Computed values

rSCAN run on TiAuAl (space group I4mm) finished: volume = 16.2 A^3/atom
MACE-MPA-0 (machine-learned potential) run on In5P4Sb (space group Imm2, no. 44), -2.4% biaxial strain in the (100) plane finished: volume = 27.5 A^3/atom
MACE-MPA-0+D3(BJ) (machine-learned potential) run on LaYAg2Te4 (space group P21, no. 4) finished: volume = 29.8 A^3/atom
MACE-MPA-0+D3(BJ) (machine-learned potential) run on ZnAl2GeO6 (space group P-3m1, no. 164) finished: volume = 10.4 A^3/atom
HSE run on MgLaNiSi2 (space group I-4m2, no. 119) finished: volume = 18.3 A^3/atom
HSE run on ScSbCr2O6 (space group R3, no. 146) (remark: not the ground state) finished: volume = 11.1 A^3/atom
GGA-PBEsol run on PbFCl-type ZrOS finished: volume = 13.4 A^3/atom [experiment: ZrOS (P213): volume = 15.40 Å³/atom (diffraction)]
optB88-vdW run on GaTaO4 (space group Cmmm, no. 65) finished: volume = 11.2 A^3/atom
r²SCAN+rVV10 run on AlGeTe3 (space group C2/m, no. 12) finished: volume = 29.9 A^3/atom
r²SCAN+SOC run on Ti5WZn2 (space group I4/mmm, no. 139) finished: volume = 16.0 A^3/atom
HSE run on BaAg2As2 (space group P4/mmm) finished: volume = 23.9 A^3/atom [experiment: BaAg2As2 (I4/mmm): volume = 23.02 Å³/atom (295 K, diffraction)]
HSE run on YIn2Te2S2 (space group Cm) finished: volume = 28.8 A^3/atom